gudmundite (FeSbS): calculated and measured properties

Density. In the lab it is 6.978 g/cm³ (gudmundite, 298 K, X-ray diffraction), 6.72 g/cm³ (gudmundite, measured on natural mineral) and 6.91 g/cm³ (gudmundite, calculated from X-ray cell). Calculations give 6.8 g/cm³ with GGA-PBE, 7.211 g/cm³ with HSE, 7.13 g/cm³ with r2SCANh, 7.13 g/cm³ with r2SCAN+rVV10, 7.261 g/cm³ with GGA-PBEsol, 7.03 g/cm³ with rev-vdW-DF2 and 7.05 g/cm³ with r²SCAN.

Volume. Experiment gives 16.63 Å³/atom (diffraction). Calculations give 16.7 Å³/atom with GGA-PBE, 16.58 Å³/atom with MACE-MPA-0 (machine-learned potential), 16.45 Å³/atom with r²SCAN, 17.26 Å³/atom with optB88-vdW, 16.69 Å³/atom with SevenNet-l3i5 (machine-learned potential), 15.97 Å³/atom with PET-OMAD-S (machine-learned potential), 15.56 Å³/atom with DFT-LDA, 16.09 Å³/atom with HSE, 16.63 Å³/atom with PET-OMat-S (machine-learned potential), 16.51 Å³/atom with rev-vdW-DF2, 16.27 Å³/atom with r2SCAN+rVV10, 16.27 Å³/atom with r2SCANh and 15.98 Å³/atom with GGA-PBEsol.